{"compound": "intermetallic HfZrNi₂Sn₂", "space_group": "R3m", "method": "PET-OMat-S+D3(BJ) (machine-learned potential)", "bulk modulus B0 [GPa]": 136}
{"compound": "CoNiSi₂ (cobalt nickel silicide)", "space_group": "Pmm2", "system": "(110) face, 6.5 Å slab", "method": "DFT-PBEsol", "magnetic moment per atom [μ_B/atom]": 0.02}
{"compound": "VO2", "system": "(100) film, about 11 Å thick", "method": "DFT-PBEsol", "magnetic moment per atom [μ_B/atom]": 0.33}
{"compound": "In3GaO6", "space_group": "R3", "system": "neutral In vacancy (site 2 of 3), 40-atom cell, from the pure elements", "method": "PET-OMat-S (machine-learned potential)", "defect formation energy [eV]": 8.08}
{"compound": "TaTiRu2", "space_group": "P4/mmm", "system": "(110) surface, 6.5 Å film", "method": "DFT-PBEsol", "surface energy σ [J m-2]": 2.60}
{"compound": "Ba₂HfO₄ (barium hafnium oxide)", "space_group": "I4/mmm", "system": "(001) face, 6.8 Å slab", "method": "DFT-PBE", "mean nearest-neighbour distance [Å]": 2.319, "film thickness t from the outermost nuclear positions [Å]": 4.175, "min. internuclear distance [Å]": 2.087}
{"compound": "PtS (platinum sulfide)", "system": "film with its surfaces parallel to the (101) planes, roughly 9 angstroms thick", "method": "SCAN", "EA [eV]": 5.04}
{"compound": "beta-ZrNCl", "method": "vdW-DF-C09", "calculated min. direct gap [eV]": 2.079, "expt.": "smallest direct gap 3.4 eV (at an unstated temperature, by optical absorption)"}
{"compound": "ThCoSi3", "space_group": "I4mm", "system": "As substituting for Si (5-fold site), 1 in 15", "method": "DFT (r2SCAN)", "remark": "doubtful: the average over energy may be far from the value at the Fermi level itself, and can even change the other way", "mean density of states in a window of roughly ±0.4 eV centred on EF [states/eV per atom]": 0.342}
{"compound": "LiInSe₂ (lithium indium selenide)", "space_group": "Pna2₁", "system": "(010) face, 8.6 Å slab", "method": "DFT-PBE", "surface energy σ [J m-2]": 0.34}
{"compound": "TiMo2SiC4", "space_group": "P3m1", "system": "neutral Mo vacancy (site 3 of 4), 48-atom cell, from the pure elements", "method": "DFT (LDA)", "remark": "doubtful: it includes the strain energy of another functional's geometry", "defect formation energy [eV]": 2.77}
{"compound": "Ge₅Si₂C", "space_group": "P3m1", "system": "(112̄0) face, 5.6 Å slab", "method": "DFT (LDA)", "remark": "doubtful: it includes the strain energy of another functional's geometry", "surface energy σ [J m-2]": 0.77}
{"compound": "θ-TaN", "system": "(112̄0) face, 4.4 Å slab", "method": "DFT-PBEsol", "surface energy σ [J m-2]": 3.52}
{"compound": "intermetallic Hf₂Au", "space_group": "I4/mmm", "system": "Nb on the Hf site, x_Nb = 25%", "method": "RPBE", "mean density of states in a window of roughly ±0.4 eV centred on EF [states/eV per atom]": 0.806}
{"compound": "Pb2SnCd2S5", "space_group": "R3m", "system": "(11-20) surface, 8.0 Å film", "method": "MACE-MPA-0 (machine-learned potential)", "surface energy σ [J m-2]": 0.15}
{"compound": "NaCuO₂ (sodium copper oxide)", "space_group": "C2/m", "system": "(100) face, 11.5 Å slab", "method": "DFT-PBE", "calculated band gap [eV]": 0.35}
{"compound": "2H-NbS₂", "system": "atomically thin sheet, 1L", "method": "DFT (LDA)", "vacuum work function [eV]": 6.29}
{"compound": "CdSnO3", "space_group": "Pnma", "system": "(001) surface, 5.6 Å film", "method": "DFT-PBE", "EA [eV]": 5.36}
{"compound": "Rb₂S₃ (rubidium sulfide)", "space_group": "Cmc2₁", "system": "(100) face, 3.8 Å slab", "method": "DFT-PBE", "EA [eV]": 2.92}
{"compound": "SiGe₃", "space_group": "P4̄m2", "method": "DFT-PBEsol", "Debye temperature (elastic) [K]": 395.5}
{"compound": "In4Ga2P3As3", "space_group": "Cm", "method": "PBEsol+D3(BJ)", "remark": "doubtful: the gap is so narrow that the bands may be inverted", "electron band mass [m₀]": 0.03}
{"compound": "K2Sn2O3", "space_group": "I213", "system": "Ge substituting for Sn, 1 in 8", "method": "DFT-PBEsol", "energy of substitution [eV]": -0.08}
{"compound": "Zn₂SSe", "space_group": "P3m1", "method": "PBE+D3(BJ)", "calculated maximum bandgap in the neighbourhood of the Fermi energy [eV]": 1.877, "calculated occupied-unoccupied gap [eV]": 1.877}
{"compound": "GaAlSb₂ (gallium aluminum antimonide)", "space_group": "P3m1", "method": "DFT-PBE", "volume [Å^3/atom]": 30.1}
{"compound": "InTe", "space_group": "R3m", "method": "revPBE+D3(BJ)", "calculated min. direct gap [eV]": 0.305, "expt.": "InTe (I4/mcm): band gap 0.22 eV (polycrystal, optical absorption)"}
{"compound": "intermetallic Fe₄Ni", "space_group": "C2/m", "method": "DFT-PBE", "mean density of states in a window of roughly ±0.2 eV centred on EF [states/eV per atom]": 0.939, "degree of spin polarisation around EF [%]": -43.31, "largest on-site spin moment [Bohr magnetons]": 2.547}
{"compound": "TiTa2NbO8", "space_group": "Imm2", "system": "(010) surface, 10.3 Å film", "method": "MACE-MPA-0 (machine-learned potential)", "surface energy σ [J m-2]": 0.77}
{"compound": "CrMnAs2", "space_group": "Pmc21", "system": "(010) surface, 18.2 Å film", "method": "DFT (LDA)", "remark": "doubtful: it includes the strain energy of another functional's geometry", "surface energy σ [J m-2]": 2.51}
{"compound": "olivine-type MgAl₂S₄", "system": "neutral vacant Mg site, 28-atom supercell", "method": "DFT-PBEsol", "mean outward relaxation of the nearest neighbours around the defect [Å]": 0.043, "largest displacement magnitude among host-lattice atoms [Å]": 0.183}
{"compound": "hcp Ag", "system": "ε_biaxial = -0.75%, strain plane (0001)", "method": "DFT-PBE", "unit cell dimension a [Å]": 2.911, "cell parameter along the c axis [Å]": 4.835, "expt.": "unstrained Ag (P63/mmc): a = 2.93, c = 4.79 Å (diffraction)"}
{"compound": "α-PbO2-type GeO2", "space_group": "Pbcn", "system": "(001) surface, 4.8 Å film", "method": "HSE06@PBE", "EA [eV]": 4.33}
{"compound": "SrZn₂Sb₂ (strontium zinc antimonide)", "space_group": "P3̄m1", "system": "neutral vacant Sr site, relative to the pure elements, supercell of 30 atoms", "method": "WC", "remark": "doubtful: it includes the strain energy of another functional's geometry", "defect formation energy [eV]": 3.52}